{"compound": "CaAgCuSi2", "space_group": "F222", "method": "LAK", "density of electronic states g(E) within roughly 0.4 eV on either side of the Fermi level [states/eV per atom]": 0.290}
{"compound": "YLuPBiO8", "space_group": "I-4m2", "method": "DFT-PBEsol", "remark": "doubtful: the cell is unstable against strain in DFT", "elastic tensor component C11 [GPa]": 205.2, "elastic tensor component C12 [GPa]": 68.39, "elastic tensor component C13 [GPa]": 92.71, "elastic tensor component C33 [GPa]": 291.2, "elastic tensor component C44 [GPa]": -8.32}
{"compound": "Be3CdSe4", "space_group": "P-43m", "method": "G0W0+BSE", "refractive index n at 589 nm with electron-hole interaction": 2.601}
{"compound": "Hg2Mn3S2Te3", "space_group": "R3m", "system": "at the lattice parameters of Hg2Zn3S2Te3", "method": "DFT-r2SCAN", "net magnetic moment μ [μB per atom]": 1.50}
{"compound": "CsMg4P2As", "space_group": "P4/mmm", "method": "DFT-PBEsol", "remark": "without LO-TO splitting", "highest Γ-point phonon frequency [1/cm]": 346}
{"compound": "TiPd5Si4", "space_group": "P4/mmm", "system": "at the lattice parameters of TiRu5Si4", "method": "BEEF-vdW", "density of electronic states g(E) within roughly 0.2 eV on either side of the Fermi level [states/eV per atom]": 0.539, "spin polarisation of the electronic states near the Fermi level [%]": 3.33, "largest on-site spin moment [μ_B]": 0.488}
{"compound": "Rb2BaCd2O4", "space_group": "C2/m", "method": "DFT-HSE06", "remark": "doubtful: it includes the strain energy of another functional's geometry", "formation enthalpy [eV per atom]": -1.42}
{"compound": "CrB-type YCo", "space_group": "Cmcm", "method": "DFT (LDA)", "density of electronic states g(E) within roughly 0.2 eV on either side of the Fermi level [states/eV per atom]": 1.090, "average band velocity magnitude at EF [10⁵ m/s]": 1.724}
{"compound": "NbRh2Hg", "space_group": "I4/mmm", "system": "(001)-plane biaxial strain: -1%", "method": "BEEF-vdW", "density of electronic states g(E) within roughly 0.2 eV on either side of the Fermi level [states/eV per atom]": 0.471, "average band velocity magnitude at EF [10⁵ m/s]": 5.244, "energy relative to the unstrained structure [meV/atom]": 2.168, "mean in-plane stress σ∥ (positive = tensile) [GPa]": -1.905}
{"compound": "Ti6HfNb2In3", "space_group": "Cmmm", "method": "PET-OMat-S (machine-learned potential)", "formation enthalpy [eV per atom]": -0.12}
{"compound": "ordered Ge0.5Si0.5HfSb", "space_group": "P-4m2", "method": "DFT-r2SCAN", "intrinsic resistivity at 300 K [μΩ·cm]": 21.5}
{"compound": "L21 MnCo2Si", "system": "(001)-plane biaxial strain: +1%", "experiment": "unstrained MnCo2Si (L21, Fm-3m): ordered moment = 3.6 μB (for Mn)", "method": "LAK", "density of electronic states g(E) within roughly 0.2 eV on either side of the Fermi level [states/eV per atom]": 0.277, "average band velocity magnitude at EF [10⁵ m/s]": 5.872, "spin polarisation of the electronic states near the Fermi level [%]": 85.60, "largest on-site spin moment [μ_B]": 3.220}
{"compound": "ordered W0.5Mo0.5S2", "space_group": "Cm", "method": "rVV10", "V/N [Å³/atom]": 18.5}
{"compound": "chalcopyrite copper indium diselenide", "experiment": "band gap = 1.04 eV (chalcopyrite, single crystal, 300 K, spectroscopic ellipsometry)", "method": "r2SCAN0", "calculated minimum vertical band gap [eV]": 1.762}
{"compound": "ZrNi2Si2", "space_group": "I4/mmm", "system": "(110)-plane biaxial strain: -2.25%", "experiment": "unstrained ZrNi2Si2 (I4/mmm): volume = 13.61 Å³/atom (diffraction)", "method": "optB86b-vdW", "V/N [Å³/atom]": 13.3}
{"compound": "LaCuPb", "space_group": "P63mc", "system": "on the lattice of LaAgPb", "method": "DFT-PBEsol", "average distance from each atom to its closest neighbor [angstrom]": 2.975, "Cu-site bond length averaged over the 7 nearest neighbours [angstrom]": 3.035}